First-principles data

Compound	Symmetry	Case	experiment	Functional	Calculated band-gap energy [eV]
BrCl₂K₃	No. 187	P-6m2 order with 19% unlike pairs	-	HSE06 hybrid DFT	5.5
Ge₇Si₃	No. 160	-	-	DFT (PBE)	0.4
AsI₃ (arsenic triiodide)	No. 173	on the lattice of PI3	unstrained AsI3 (R-3): band gap 2.54 eV (single crystal, linear extrapolation to 0 K)	r²SCAN+D3(BJ)	2.2
Li₂NbS₆Sb	No. 146	-	-	DFT (PBE)	0.2
GaInSe₂	No. 160	-2.4% biaxial strain in the (0001) plane, other dimensions held	-	PBE0@PBE	1.9
Cl₂LuP₂Ta	No. 166	at 6 GPa	-	optB88-vdW	0.0
MgS₂	No. 166	+3% shear strain between [0001] and [1-100]	-	PBE+D3	1.0
Ag₃NbS₄	No. 215	-	-	DFT (PBEsol)	1.7
LuO₁₄Ta₂Y₅	No. 12	on the lattice of LaY5Ta2O14	-	mBJ	4.6
CdHgTe2	P3m1	-	-	TASK	0.7
gamma-ZrH	P42/mmc	-	-	SCAN	0.0
PdSi	P213	on the lattice of NiSi	unstrained PdSi (B31, Pnma): band gap 0 eV (a metal, no gap)	DFT (PBEsol)	0.0
In₄PSb₃	No. 156	on the lattice of In4AsSb3	-	DFT (PBE)	0.0
Ga5Al2SbAs6	R3m	-	-	PBE+D3	0.0
HfZr2TiO8	Pm	+1.2% shear strain between [010] and [100]	-	r2SCAN meta-GGA	2.7
In2O2ClBr	Pmm2	+0.75% shear strain between [100] and [001]	-	PBE0@PBE	3.9
GeO₄Si	No. 4	+1.5% biaxial strain in the (001) plane	-	B3LYP	6.1
Pb3Si2C3	P3m1	-	-	r²SCAN+rVV10	0.0
Mo4SSe7	P3m1	-	-	HSE06@PBE	1.1
O₆ScTi₂Y	No. 155	at 4.5 GPa	-	r2SCAN meta-GGA	0.0
WSe₂ (tungsten diselenide)	-	two-dimensional (2D) nanosheet	-	GFN1-xTB (tight binding)	2.0
α-zirconium	No. 194	+1% uniaxial strain along [0001], other dimensions held	unstrained Zr (P63/mmc): band gap 0 eV (a metal, no gap)	revPBE	0.0
Al₂N₄ScY	No. 69	-	-	DFT (PBEsol)	0.7
O₆Pb₂SnTi	No. 225	-0.75% biaxial strain in the (001) plane	-	DFT (PBEsol)	2.5